Computed values

compound & symmetry & case & functional & remark & calculated band gap [eV] & experiment \\
\hline
trigonal In2TiF6 (indium titanium fluoride) & P-3m1 & - & TM & - & 2.97 & - \\
rhombohedral Nb6Pt7 intermetallic & R-3m & - & PBEsol+SOC & - & 0.00 & - \\
monoclinic C5H10N2O5 & C2/c & under 1.5 GPa pressure & evGW0@r2SCAN & - & 8.50 & - \\
Ir & - & [110], [001] shear strain component = +4.5% & HSE12s & - & 0.00 & unstrained Ir (Fm-3m): band gap = 0 eV (a metal, no gap) \\
hexagonal Ti4MoCN2 & P-6m2 & - & GGA-PBEsol & - & 0.00 & - \\
triclinic ordered Si0.5Ge0.5S2 & P1 & - & MVS & - & 3.46 & - \\
rhombohedral LaFBr2 & R3m & - & DD-RSH-CAM & - & 6.30 & - \\
tetragonal Ca4AsS2Cl & I4/mmm & - & TASK & - & 2.52 & - \\
orthorhombic Y3Cu4Ge4 (yttrium copper germanide) & Immm & ε_[001] = +3%, uniaxial & r2SCAN+SOC & - & 0.00 & - \\
hexagonal HfCuSi (hafnium copper silicide) & P63/mmc & - & OFR2 & - & 0.00 & - \\
orthorhombic FeB4 (iron boride) & Pnnm & under uniaxial strain of +3% in the [010] direction, other dimensions fixed & GGA-PBEsol & - & 0.00 & unstrained FeB4 (Pnnm): band gap = 0 eV (a metal, no gap) \\
hexagonal BaFe4O7 (barium iron oxide) & P63/m & ε_[1-100] = +2.25%, uniaxial & PBEsol+DMFT & not the ground state & 3.74 & - \\
Ga6Te2Se3S & P3m1 & - & B1WC & - & 1.20 & - \\
trigonal CsRbPdSi2 (cesium rubidium palladium silicide) & P3m1 & - & HSE & - & 0.96 & - \\
CuVO3 & Im-3 & -3% biaxial strain in the (001) plane, other dimensions held & GGA-PBEsol & - & 0.00 & - \\
monoclinic V2OF5 & C2 & -3.6% biaxial strain parallel to (001), zero out-of-plane strain & r²SCAN & doubtful: the gap is so narrow that the bands may be crossed or inverted & 0.06 & - \\